Simulation summary

| Compound | Space group | System | experiment | Method | Remark | Calculated E_gap [eV] |
|---|---|---|---|---|---|---|
| Ba2LaNbO6 | R-3 | +1.6% biaxial strain in the (0001) plane | - | r2SCAN+rVV10 | - | 3.59 |
| Tl2HgSiSe4 | I-42m | at 0.5 GPa | - | DFT-PBEsol | - | 0.59 |
| ordered Ba0.5Ca0.5Se | P63/mmc | - | - | SCAN | - | 2.15 |
| LaAgAs | P63/mmc | - | - | DFT-HSE06 | - | 0.00 |
| rock-salt SnTe | Fm-3m | - | band gap 0.18 eV (NaCl type, at L) | DFT-r2SCAN | doubtful: the gap is so narrow that the bands may be crossed or inverted | 0.13 |
| FrKF2 | R-3m | -1.2% biaxial strain in the (0001) plane | - | M11-L | - | 5.72 |
| NaIrS2 | P-3m1 | - | - | DFT-PBEsol | - | 1.00 |
| LiTaOsPb | F-43m | - | - | DFT-HSE06 | - | 1.32 |
| ZnAs2 | I4122 | - | ZnAs2 (P21/c): band gap 0.98 eV (300 K, exciton line in transmission plus binding energy) | DFT-HSE06 | - | 1.09 |
| Ba3SrCu4Sb4 | C2/m | - | - | DFT-HSE06 | doubtful | 0.36 |
| BaIrSiO6 | P312 | -2% uniaxial strain along [11-20] | - | HSE03 | doubtful | 0.73 |
| Zr2Si3C5 | Imm2 | on the lattice of Ti2Si3C5 | - | MVS | - | 0.76 |